Ga4In in C2/m by PBEsol → density of states within about 0.2 eV of the Fermi level 0.345 states/eV per atom, Drude plasma energy (mean over directions) 7.307 eV, resistivity times mean free path, ρλ (mean over directions) 10.67 10⁻¹⁶ Ω m²
W3Ti in Pmm2, constrained to the W3Mo lattice by GAM (remark: doubtful) → density of states within about 0.2 eV of the Fermi level 0.911 states/eV per atom
HfTaSi2C4 in P3m1 by WC → density of states within about 0.2 eV of the Fermi level 0.372 states/eV per atom
AuCu2SbS4 in I-42m, [001] axis strained by +2%, remaining dimensions unchanged by r2SCAN → density of states within about 0.2 eV of the Fermi level 0.113 states/eV per atom, energy relative to the unstrained cell 2.391 meV/atom, uniaxial stress, positive in tension 1.798 GPa
MoAs in P-6m2, -3% uniaxial strain along [0001] by r2SCAN → density of states within about 0.2 eV of the Fermi level 0.496 states/eV per atom, mean Fermi velocity 5.028 10⁵ m/s, Drude plasma energy (mean over directions) 4.867 eV, Drude plasma energy (in the basal plane) 4.670 eV, Drude plasma energy (along c) 5.240 eV, resistivity times mean free path, ρλ (mean over directions) 12.20 10⁻¹⁶ Ω m²
CdI2-type VTe2, +6.75% [1-100]/[11-20] shear strain by TM → density of states within about 0.2 eV of the Fermi level 0.510 states/eV per atom, mean Fermi velocity 3.044 10⁵ m/s, spin polarisation near the Fermi level 55.88 %, largest spin moment on one atom 1.367 μB
TaAgCu2 in P4/mmm by rSCAN → density of states within about 0.2 eV of the Fermi level 0.628 states/eV per atom, mean Fermi velocity 4.980 10⁵ m/s
LaHfAu2Ga2 in P-6m2 by HSE03 → density of states within about 0.2 eV of the Fermi level 0.616 states/eV per atom
Ag2Au in I4/mmm, +3% (001) biaxial strain, out-of-plane dimension fixed by r2SCAN → density of states within about 0.2 eV of the Fermi level 0.269 states/eV per atom, mean Fermi velocity 12.05 10⁵ m/s, energy relative to the unstrained cell 20.92 meV/atom, mean in-plane stress, positive in tension 5.878 GPa
LaNi2Ge2 in I4/mmm by PBEsol → density of states within about 0.2 eV of the Fermi level 0.821 states/eV per atom
Mg2GaSi in Amm2 by r2SCAN → density of states within about 0.2 eV of the Fermi level 0.164 states/eV per atom, mean Fermi velocity 9.927 10⁵ m/s
W3Ru in Pm-3n by r2SCAN → density of states within about 0.2 eV of the Fermi level 0.996 states/eV per atom, shear modulus (Hill average) 140.5 GPa, Young's modulus (Hill average) 367.9 GPa, elastic constant C11 619.1 GPa, elastic constant C12 173.5 GPa, elastic constant C44 102.2 GPa
TaAsP in P4/nmm by PBEsol → density of states within about 0.2 eV of the Fermi level 0.365 states/eV per atom, Drude plasma energy (mean over directions) 5.030 eV, Drude plasma energy (in the basal plane) 5.610 eV, Drude plasma energy (along c) 3.601 eV, resistivity times mean free path, ρλ (mean over directions) 12.95 10⁻¹⁶ Ω m², resistivity times mean free path, ρλ (in the basal plane) 10.67 10⁻¹⁶ Ω m²
CaNi3Al2 in P6/mmm by PBEsol → density of states within about 0.2 eV of the Fermi level 0.346 states/eV per atom, shear modulus (Hill average) 70.87 GPa, Young's modulus (Hill average) 176.6 GPa, elastic constant C11 191.5 GPa, elastic constant C12 56.56 GPa, elastic constant C13 78.49 GPa
WMoRu2 in Pmmm by HSE06 → density of states within about 0.2 eV of the Fermi level 0.721 states/eV per atom, mean Fermi velocity 7.079 10⁵ m/s
YTiRuAg in P4mm by r2SCAN+SOC → density of states within about 0.2 eV of the Fermi level 0.852 states/eV per atom, mean Fermi velocity 2.998 10⁵ m/s
NbZrTa2Si2 in Fmm2 by HSE06 → density of states within about 0.2 eV of the Fermi level 0.486 states/eV per atom
IrPdCuAl in F-43m, +1% uniaxial deformation along [110] by PBEsol → density of states within about 0.2 eV of the Fermi level 0.377 states/eV per atom, mean Fermi velocity 5.407 10⁵ m/s, energy relative to the unstrained cell 0.864 meV/atom, uniaxial stress, positive in tension 2.150 GPa
TaGa in Cmcm by HSE06 → density of states within about 0.2 eV of the Fermi level 0.173 states/eV per atom, mean Fermi velocity 5.491 10⁵ m/s
Mo2GaC in R3m by r2SCAN → density of states within about 0.2 eV of the Fermi level 0.485 states/eV per atom, mean Fermi velocity 4.779 10⁵ m/s, Drude plasma energy (mean over directions) 5.070 eV, Drude plasma energy (in the basal plane) 5.737 eV, Drude plasma energy (along c) 3.357 eV, resistivity times mean free path, ρλ (mean over directions) 11.19 10⁻¹⁶ Ω m²
L21 TaCo2Al by PBEsol+SOC → density of states within about 0.2 eV of the Fermi level 0.464 states/eV per atom, largest spin moment on one atom 0.971 μB, largest orbital moment on one atom, in size 0.055 μB [measured: ordered moment = 0.75 μB (for Co)]
ScB4N5 in I-4m2, constrained to the AlB4N5 lattice by SG4 → density of states within about 0.2 eV of the Fermi level 0.106 states/eV per atom
PdNiGe in P4/nmm by LDA → density of states within about 0.2 eV of the Fermi level 0.170 states/eV per atom
SrMgAgZn in R3m by WC → density of states within about 0.2 eV of the Fermi level 0.508 states/eV per atom, mean Fermi velocity 6.732 10⁵ m/s
Rb2In2PbSn in P4mm by r2SCAN+rVV10 (remark: doubtful) → density of states within about 0.2 eV of the Fermi level 0.184 states/eV per atom
V2Ag2C in R-3m by r2SCAN+D3(BJ)-ATM → density of states within about 0.2 eV of the Fermi level 0.697 states/eV per atom
LaNiZn4 in P-6m2 by OFR2 → density of states within about 0.2 eV of the Fermi level 0.587 states/eV per atom
Y3C2 in P-3m1 by HSE06 → density of states within about 0.2 eV of the Fermi level 0.252 states/eV per atom
HfTi3Ga2N2 in P3m1, constrained to the HfV3Ga2N2 lattice by r2SCAN → density of states within about 0.2 eV of the Fermi level 0.324 states/eV per atom
InCu2Sb in Pmmm by HSE06 → density of states within about 0.2 eV of the Fermi level 0.304 states/eV per atom, mean Fermi velocity 11.86 10⁵ m/s
Al4AsS3 in I4/mmm, +1.2% uniaxial deformation along [001] by TM → density of states within about 0.2 eV of the Fermi level 0.330 states/eV per atom, energy relative to the unstrained cell 0.986 meV/atom, uniaxial stress, positive in tension 1.515 GPa
TiMoS3Te in P3m1 by LDA → density of states within about 0.2 eV of the Fermi level 0.473 states/eV per atom, largest spin moment on one atom 0.000 μB